Calculated properties

| compound | symmetry | observed | theory | result |
|---|---|---|---|---|
| trigonal GeB2O5 | P3221, trigonal | - | r²SCAN | density 3.04 g/cm³; energy above competing phases 43 meV/atom; cohesive energy 6.04 eV/atom |
| chalcopyrite CdSiAs2 | I-42d, tetragonal | band gap = 1.55 eV (chalcopyrite, at Γ) | HSE06 | calculated least direct gap 1.43 eV |
| Ba2HfTiO6 | Amm2 | - | r²SCAN | net magnetic moment 0.0 μB per atom |
| hexagonal SmPdP | P63/mmc, hexagonal | - | PBEsol, at 300 K with vibrations | volume at 300 K with vibrations by PBEsol 19.21 Å³ per atom |
| orthorhombic YCu2Be2Al | Cmmm, orthorhombic | - | r²SCAN | phonon-limited resistivity at 300 K along the best direction in r2SCAN 13.07 μΩ cm; ratio of the highest to the lowest resistivity by direction in r2SCAN 1.21; phonon-limited resistivity at 77 K by Ziman's formula in r2SCAN 1.78 μΩ cm; rise of the phonon-limited resistivity with temperature at 300 K in r2SCAN 0.398 % per K; Drude lifetime of the electrons at 300 K in r2SCAN 11.2 fs; plasma energy in r2SCAN 5.61 eV |
| cubic K2NbSbO6 | Fm-3m, cubic | - | r²SCAN | density 5.13 g/cm³; energy above competing phases 12 meV/atom; cohesive energy 5.04 eV/atom |
| monoclinic PbTa2V2O11 | Cm, monoclinic | - | r²SCAN | volume 15 Å³ per atom |
| orthorhombic BaZrO3 | Imma, orthorhombic | BaZrO3 (cubic perovskite, Pm-3m): smallest direct gap = 4.86 eV (UV-visible transmittance) | HSE06 | calculated least direct gap 4.70 eV |
| hexagonal Os2B3 | P63/mmc, hexagonal | - | r²SCAN+rVV10 | formation energy -0.3 eV per atom |
| GeSiAs2 | P63/mmc | - | HSE06 | calculated least direct gap 1.59 eV |
| hexagonal Na5TiN3 | P-62m, hexagonal | - | r²SCAN | net magnetic moment 0.0 μB per atom |
| monoclinic HfMoAs4 | Cm, monoclinic | - | r²SCAN+rVV10 | volume 18 Å³ per atom |